Computed values

Crystal, Space group, System, experiment, Functional, Remark, Result
K2MnCl4Br2, I4/mmm, "+2.4% uniaxial strain along [001], other dimensions held", -, WC, -, magnetization M 0.33 μB per atom
In6GaN7, R3, -, -, HSE06, -, computed min. direct gap 0.780 eV
AuMn3N, "P-4m2, No. 115", -, -, PBEsol, -, atomic volume 11.7 A^3/atom
NiCoHfSi3, "R3m, No. 160", -, -, LDA, doubtful: it includes the strain energy of another functional's geometry, ΔHf -0.60 eV per atom
C13H10N4Te5, C2, -0.75% biaxial strain in the (010) plane, -, r2SCAN+D3(BJ), -, atomic volume 14.6 A^3/atom
In2Te3, Cmc21, -, In2Te3 (F-43m): volume = 35.18 Å³/atom (diffraction), rev-vdW-DF2, -, atomic volume 34.2 A^3/atom
NaLaO2 (sodium lanthanum oxide), "I41/amd, No. 141", -, -, QSGW, -, computed min. direct gap 6.114 eV
CoTi, "Pm-3m, No. 221", (110) plane strained biaxially by -2%, -, PBEsol+SOC, -, magnetization M 0.30 μB per atom